Computed values

compound; symmetry; system; method; remark; result; experimental value
HfZn2Ga; P4/mmm; -; PET-OMat-S (machine-learned potential); -; V/N 16.5 A^3/atom; -
MoS7SeTi3; No. 156; -; WC; -; D(E) averaged from about 0.4 eV below to about 0.4 eV above E_F 0.336 states/eV per atom; -
hexagonal close-packed tantalum metal; -; -; DFT-PBEsol; -; "D(E) averaged from about 0.2 eV below to about 0.2 eV above E_F 1.234 states/eV per atom; average v_F 5.168 10⁵ m/s; relative energy E_rel (reference: P42/mnm structure) 281.2 meV atom⁻¹"; -
C2SiTi; No. 186; -; DFT-PBE; doubtful; "ε_∞ (isotropic average) 12.76; zero-frequency electronic refractive index (directional average) 3.572"; -
InAlSb2; Cm; -; PBE0@PBE; -; calculated band gap E_g 1.74 eV; -
ZnSe; F-43m; on the lattice of ZnS; CHGNet 0.3.0 (machine-learned potential); without LO-TO splitting; top zone-centre optical mode 224 cm^-1; unstrained ZnSe (zinc blende, F-43m): highest zone-centre phonon 205 cm⁻¹ (powder, 300 K, Raman scattering)
wurtzite carborundum; -; -0.75% uniaxial strain along [11-20]; DFT-PBEsol; -; "cell length a 3.075 angstrom; c-axis lattice parameter 5.054 angstrom; mass per unit volume 3.232 g/cc; avg. NN distance r_NN 1.879 angstrom; shortest C–neighbor distance in the first coordination shell 1.879 angstrom; longest C–X distance (X = first-shell neighbor) 1.897 angstrom"; "unstrained SiC (2H wurtzite, P63mc): density 3.2 g/cm³ (single crystal, X-ray density, X-ray diffraction); unstrained SiC (α, wurtzite, P63mc): a = 3.081, c = 5.039 Å"
GeSe; -; sheet; HSEsol; -; calculated lowest direct band-gap energy E_dir 1.215 eV; -
HfI2Te2; -; 2D form; DFT-PBEsol; -; calculated band gap E_g 1.05 eV; -
hcp nickel; No. 194; -0.8% uniaxial strain along [1-100]; MEAM (force field); -; "strain energy per atom 0.590 meV atom⁻¹; uniaxial stress (tension positive) -2.166 GPa"; -
Ge5Si3Sn2; No. 119; +2.4% biaxial strain in the (001) plane; DFT-PBEsol; -; "cell length a 4.168 angstrom; c-axis lattice parameter 28.26 angstrom; mass per unit volume 4.632 g/cc; avg. NN distance r_NN 2.488 angstrom; shortest Si–neighbor distance in the first coordination shell 2.454 angstrom; longest Si–X distance (X = first-shell neighbor) 2.462 angstrom"; -
AlAsB2P2; No. 156; +2.4% uniaxial strain along [0001]; DFT-PBE; -; "cell length a 3.472 angstrom; c-axis lattice parameter 8.985 angstrom; mass per unit volume 3.283 g/cc; avg. NN distance r_NN 2.066 angstrom; shortest P–neighbor distance in the first coordination shell 1.988 angstrom; longest P–X distance (X = first-shell neighbor) 2.104 angstrom"; -
Al3SSe2; No. 8; -; PBEsol+D3(BJ); doubtful; electron band mass 0.44 m0; -
BaCuGaP2; No. 119; -0.5% uniaxial strain along [100]; DFT-PBEsol; -; strain energy per atom 0.283 meV atom⁻¹; -
N5Nb4Ta; No. 187; -; DFT-PBEsol; -; V/N 10.6 A^3/atom; -
NiPd; No. 166; -0.75% biaxial strain in the (0001) plane; DFT-PBEsol; -; "D(E) averaged from about 0.2 eV below to about 0.2 eV above E_F 1.611 states/eV per atom; average v_F 2.935 10⁵ m/s; spin polarization around the Fermi energy -75.18 %; highest spin magnetic moment among all atomic sites 0.775 μB; strain energy per atom 1.857 meV atom⁻¹; avg. in-plane stress (+ = tension) -3.000 GPa"; -
Fe12K2P7; No. 174; -; DFT-PBE; -; E_form -0.31 eV per atom; -
AsIn5P4; No. 160; -; DFT-PBE; without LO-TO splitting; top zone-centre optical mode 316 cm^-1; -
Tl3PBr6; Fm-3m; on the lattice of Cs3PBr6; B3LYP; -; calculated band gap E_g 2.50 eV; -
KNaH2S2; Pm; -1.5% biaxial strain in the (001) plane, other dimensions held; DFT-r2SCAN; -; "strain energy per atom 1.245 meV atom⁻¹; avg. in-plane stress (+ = tension) -0.696 GPa"; -
MoTe4Br; P-1; -; DFT (LDA); doubtful; harmonic average of the effective mass of holes over crystal directions 0.752 m0; -
S3SeSn2; No. 6; +2% biaxial strain in the (100) plane; PBE+D3(BJ); -; calculated band gap E_g 0.80 eV; -
Ba2O9SrZr3; No. 65; -; DFT-PBE; -; "mass per unit volume 5.791 g/cc; avg. NN distance r_NN 2.272 angstrom; cell length a 5.955 angstrom; cell length b 17.85 angstrom; c-axis lattice parameter 4.209 angstrom; mean distance between the zirconium site and the 6 closest atoms 2.104 angstrom"; -
N3Nb2Ta; No. 187; on the lattice of Nb2VN3; DFT-PBEsol; -; calculated band gap E_g 0.00 eV; -
CuFeHf2O6; R3; -; LDA+U; doubtful; harmonic average of the effective mass of holes over crystal directions 2.234 m0; -
LaOs4Sb12; No. 204; -; r2SCAN+SOC; doubtful; D(E) averaged from about 0.4 eV below to about 0.4 eV above E_F 0.299 states/eV per atom; -
CdMgO3Zn; No. 8; Cm order with 50% unlike pairs; HSE06@PBE; -; calculated band gap E_g 2.35 eV; -
Cd3Se4Zn; No. 4; +1.5% uniaxial strain along [001]; DFT-PBE; -; V/N 27.9 A^3/atom; -
YCd3; Fm-3m; at 3 GPa; r2SCAN+rVV10; -; V/N 21.4 A^3/atom; YCd3 (Fm-3m) at ambient pressure: volume 25.45 Å³/atom (diffraction)
tantalum(IV) sulfide (TaS2); No. 166; -; r2SCAN+rVV10; -; min. optical phonon freq. at Γ (imag. as negative) 221.0 cm^-1; -
L12 Pt3Ni; Pm-3m; -; DFT-r2SCAN; not the ground state; "D(E) averaged from about 0.2 eV below to about 0.2 eV above E_F 1.337 states/eV per atom; spin polarization around the Fermi energy -46.14 %; highest spin magnetic moment among all atomic sites 1.008 μB"; -
AlInSe3; No. 194; -; PBE+D3(BJ); without LO-TO splitting; top zone-centre optical mode 356 cm^-1; -